Computed values

DFT (PBE) gives Zr<sub>8</sub>C<sub>7</sub>N in No. 225 a calculated E<sub>g</sub> of 0.00 eV.
PBE+D3(BJ) predicts that the (10-10) surface of Li5Al4 in P-3m1 (11.5 Å film) has a calculated E<sub>g</sub> of 0.00 eV.
DFT (PBE) gives a thin film exposing the (001) face of HfO<sub>2</sub> (film thickness ~8 Å) a calculated E<sub>g</sub> of 4.26 eV.
In experiments on CrPS4 (C2/m), the optical gap is 1.4 eV (optical absorption edge). HSE03 gives CrPS<sub>4</sub> in No. 12 a calculated E<sub>g</sub> of 1.79 eV.